tetragonal BaLuTe2Br (space group P4/mmm) | PET-MAD-S 1.6 (machine-learned potential) | shear modulus (VRH average): 19.93 GPa | E_Hill: 51.34 GPa | second-order elastic constant C11: 82.77 GPa | second-order elastic constant C12: 18.93 GPa | second-order elastic constant C13: 16.09 GPa | second-order elastic constant C33: 96.02 GPa
monoclinic barium bismuthate (space group C2/m), +3% (001) biaxial strain | r2SCAN | unit cell dimension a: 10.97 Å | b: 6.342 Å | length of lattice vector c: 6.176 Å | density: 7.624 g/cc | average nearest-neighbor distance: 2.275 Å | minimum distance from Ba to its nearest neighbors: 2.688 Å; vs experimental value: BaBiO3 (monoclinic distorted perovskite, C2/m): a = 6.182, b = 6.136, c = 8.663 Å (ceramic, 300 K, X-ray powder diffraction, on the paper's own axes); unstrained BaBiO3 (orthorhombic): density = 7.88 g/cm³
Ni2SiO4 (space group Fd-3m), at 20 GPa | revM06 | calculated E_gap: 7.54 eV
trigonal V2Ni12Si7 (space group P-3) | HSE06 | net spin moment: 0.29 Bohr magnetons per atom
orthorhombic B6NP5 (space group Pmm2), +3% equibiaxial strain in (001), other strain components zero | GFN1-xTB (tight binding) | harmonic mean of the directional hole effective masses: 0.278 mₑ | E_strained − E_unstrained: 25.56 meV atom⁻¹ | average in-plane stress (tensile positive): 11.75 GPa
tetragonal Zr2TiCu3 (space group P4/mmm) | r2SCAN | electronic density of states near the Fermi level (within about 0.2 eV): 0.628 states/eV per atom | spin polarisation near the Fermi level: 5.86 % | largest on-site spin moment: 0.662 Bohr magnetons
Ge2STe (space group R3m) | PBEsol | unit cell dimension a: 3.970 Å | length of lattice vector c: 19.70 Å | density: 5.650 g/cc | average nearest-neighbor distance: 2.705 Å | minimum distance from Te to its nearest neighbors: 2.809 Å | d_max from Te to its first coordination shell: 3.047 Å
AgCd2SbSe4 (space group Cm) | M11 | calculated lowest direct band-gap energy E_dir: 5.805 eV